Simulation summary

As measured, In0.5Ga0.5N (alloy, wurtzite, P63mc) has a band gap of 1.75 eV (film, 295 K, optical absorption). At the GLLB-SC level, ordered In0.5Ga0.5N (Cm) (uniaxially strained by -1.5% along [010]) shows a theoretical lowest direct band-gap energy E_dir of 0.985 eV.
According to DFT-PBE, MoSSe (P-6m2) has a theoretical lowest direct band-gap energy E_dir of 0.828 eV.